At the SG4 level, the NiZr2S4 (010) surface in Cm (film thickness 3.6 Å) shows a calculated VBM–CBM gap of 0.80 eV. According to r2SCAN, the (100) surface of Pb3Sn2SeTe4 in I4/mmm (8.9 Å film) has an EA of 3.89 eV. According to SG4, Ti substituting for Zr in ZrNi2Si2 in I4/mmm (1 in 5) has a density of states N(E) averaged over approximately E_F ± 0.4 eV of 0.631 states/eV per atom. At the HSE06+D3(BJ) level, phosphorus at the selenium position (site 3 of 4) in SnTiS2Se2 in P3m1 (1 out of 16) (remark: doubtful) shows a total spin moment per cell of 1 μ_B and a highest spin moment of any atom of 0.192 μ_B. According to r2SCAN, HfSc3 in Pmmn has a compression modulus of 67 GPa. According to HSE06, the ordered PbSe0.5Te0.5 (001) surface in I4_1/amd (film thickness 9.4 Å) has a calculated direct band gap of 0.797 eV. In experiments on bulk PbSe0.5Te0.5 (alloy, Fm-3m), the band gap is 0.3 eV (300 K, optical gap). According to r2SCAN+D3(BJ)-ATM, a neutral O vacancy (site 2 of 5) in Sc2HfSiO7 in Cm (44-atom cell, from the pure elements) has a ΔE_f of 6.90 eV. According to HSE06, lead at the aluminum position in AlCuNi2 in I4/mmm (1 out of 8) has a density of states N(E) averaged over approximately E_F ± 0.4 eV of 0.246 states/eV per atom. According to PBEsol, zirconium at the lanthanum position in BiYLa in I4/mmm (1 out of 10) has an energy of substitution of 0.66 eV. At the BEEF-vdW level, Cu4Ni3Co3 in P3m1 shows a density of states N(E) averaged over approximately E_F ± 0.4 eV of 0.832 states/eV per atom, a near-E_F spin polarization of -49.68 % and a highest spin moment of any atom of 1.731 μ_B. At the PBEsol+DMFT level, indium at the magnesium position in antiperovskite Co3MgC in Pm-3m (In doping level: 25%) shows a max. long-lived d moment (PM state) of 0.365 μ_B and a largest unscreened (instantaneous) d-shell local moment of 1.444 μ_B. According to r2SCAN, Ni2CoNaO6 in C2/m has an E_f of -1.28 eV per atom. According to MACE-MPA-0+D3(BJ) (machine-learned potential), zinc at the silver position in AgIBr2 in C2/m (1 out of 8) has an energy of substitution of -0.88 eV. At the EAM (force field) level, CuAl2-type Ta2Ni in I4/mcm shows a G_VRH of 50.54 GPa, a Young's modulus (Voigt–Reuss–Hill average) of 137.5 GPa, a stiffness matrix element C11 of 231.3 GPa, a stiffness matrix element C12 of 181.9 GPa, a stiffness matrix element C13 of 122.3 GPa and a stiffness matrix element C33 of 194.5 GPa. At the HSE06 level, the ordered Sr0.5Ca2.5Zn2 (101) surface in P4/mmm (film thickness 10.8 Å) shows a work function Φ of 3.06 eV. At the r2SCAN level, a (10-10)-cut slab of AuPd2Sc3Mg3 (thickness ≈ 12 Å, indices referred to the ordered cell, Cd substituted for the outermost Mg) shows a density of states N(E) averaged over approximately E_F ± 0.2 eV of 0.847 states/eV per atom. According to PET-OMAD-S (machine-learned potential), neutral antisite aluminum on the arsenic sublattice (next to 1 Al and 3 Ga) in AlGa3N2As2 in Pm (32-atom host supercell, chemical potentials taken from the elemental phases) has a ΔE_f of 0.86 eV. According to rVV10, a neutral interstitial lithium atom in aluminum chloride in R-3 (32-atom host supercell) (remark: doubtful: the moment doesn't fit the electron count, so bands are partly filled on this k-mesh) has a total spin moment per cell of 0.826 μ_B and a highest spin moment of any atom of 0.046 μ_B. At the PBEsol level, MoZr2Ge2 in P4/mbm shows a volume of 17.4 Å³ per atom. According to optB88-vdW, the ZnPt2Si2 (110) surface in C2/m (film thickness 4.1 Å) (remark: doubtful: it includes the strain energy of another functional's geometry) has a surface energy σ of 1.50 J m⁻². At the r2SCAN level, a substitutional aluminum impurity in gray tin (tin) (Al doping level: 12.5%) shows a density of states N(E) averaged over approximately E_F ± 0.4 eV of 0.372 states/eV per atom. At the PBEsol level, the HgFr2F2Cl2 (100) surface in I4/mmm (film thickness 12.4 Å) shows a surface energy σ of 0.19 J m⁻². At the rVV10 level, Se substituting for S in CdI2-type SiS2 in P-3m1 (5.56% Se) shows a calculated largest eigenvalue gap in the neighborhood of the Fermi level of 1.194 eV and a calculated HOMO-LUMO gap of 1.194 eV. At the HSE06 level, Mg substituting for Te (4-fold site) in Ga2Te5 in I4/m (1 in 40) shows a calculated largest eigenvalue gap in the neighborhood of the Fermi level of 1.709 eV and a calculated HOMO-LUMO gap of 1.709 eV. As measured, Ga2Te5 (I4/m) has a smallest direct gap of 1.36 eV (film, optical absorption corrected for scattering).